Computed values

In the lab, Pt2Si (I4/mmm) shows a = 3.93, c = 5.91 Å (tetragonal).
Q: What does LAK give for tetragonal Pt2Si?
A: The length of lattice vector a is 3.982 angstrom and the lattice parameter c is 6.001 angstrom.

Measurements on SiAs2 (Pa-3) find a = 6.023 Å (diffraction).
Q: What does optB88-vdW give for pyrite-type SiAs2?
A: The length of lattice vector a is 6.127 angstrom.